DFT results

AsCaPd2 (#62)
functional: DFT-r2SCAN
net moment: 0.00 μB/atom

MnNi6Al (Fm-3m)
functional: DFT-r2SCAN
net moment: 0.79 μB/atom
observed: Mn0.5Al0.5Ni3 (alloy, Pm-3m): saturation moment per atom = 0.465 μB (Spontaneous magnetisation extrapolated to 0 K)

NaO6SbTe (#74)
functional: DFT-r2SCAN
volume: 14.6 Å³/atom

O8Ru3Sr2 (#12)
functional: PBE0
computed band gap: 2.71 eV

niobium indium carbide MAX phase
functional: the RPA on formation and cohesion (on r2SCAN's orbitals)
cohesive energy by the RPA: 6.40 eV per atom

G-phase Al16Co7Hf6
functional: DFT-r2SCAN
largest atomic moment: 0.75 μB
magnetisation: 0.18 T
size of the spin polarisation at Fermi level: 40 %

ramsdellite MnO2 (Pnma)
functional: DFT-r2SCAN
shear modulus: 87 GPa
Young's modulus: 219 GPa

Al2S2Se (#109)
functional: diffusion Monte Carlo on cohesion (with LDA's fixed nodes, against r2SCAN+rVV10)
correction by diffusion Monte Carlo to the cohesive energy: -0.12 eV per atom

SrAg2S2 (P-3m1)
functional: DFT-r2SCAN
volume: 22.3 Å³/atom

Ca3AlAs3 (Pnma)
functional: DFT-HSE06
energy of formation: -1.19 eV/atom

CuCr2O4 (I41/amd)
functional: DFT-HSE06
density: 5.38 g/cm³
observed: density = 5.4 g/cm³ (tetragonal spinel)

HfZn (#221), (110) facet
functional: DFT-r2SCAN
surface energy: 1.95 J/m2

LiNbO2 (lithium niobite) (#194)
functional: DFT-r2SCAN
shear modulus: 110.9 GPa
Young's modulus: 272 GPa

Ag2GeHgO4 (#42)
functional: DFT-r2SCAN
net moment: 0.00 μB/atom

Cu2Li (#71)
functional: DFT-r2SCAN
bulk modulus: 88 GPa

CaN2Zn2 (#164)
functional: r2SCANh
energy of formation: -0.55 eV/atom

NiTe4Zr2 (#8)
functional: DFT-HSE06
computed band gap: 0.00 eV

AlSbO4 (aluminum antimonate) (#65)
functional: DFT-r2SCAN
net moment: 0.00 μB/atom

WC-type osmium monoboride
functional: the RPA on the bulk modulus (on r2SCAN's orbitals)
bulk modulus by the RPA: 379 GPa
observed: bulk modulus = 431 GPa (powder)

Mg2SiO4 (magnesium orthosilicate) (#164)
functional: diffusion Monte Carlo on cohesion (with LDA's fixed nodes, against r2SCAN)
correction by diffusion Monte Carlo to the cohesive energy: -0.01 eV per atom

KMnO6WY (#4)
functional: DFT-r2SCAN
largest atomic moment: 4.05 μB
magnetisation: 0.00 T
lead of parallel spins over the best other order: -9 meV per magnetic atom

Ti4NiBi2 (I4/mcm), (110) surface
functional: DFT-r2SCAN
work function: 4.68 eV

Ruddlesden–Popper O7Sr3Ti2 (#139)
functional: AFQMC on cohesion (with the RPA's size correction)
cohesive energy by AFQMC: 6.094 eV per atom
share of the cohesive energy that comes from correlation: 37 %

Ge3PtSc3 (#12), (001) facet
functional: DFT-r2SCAN
work function: 4.42 eV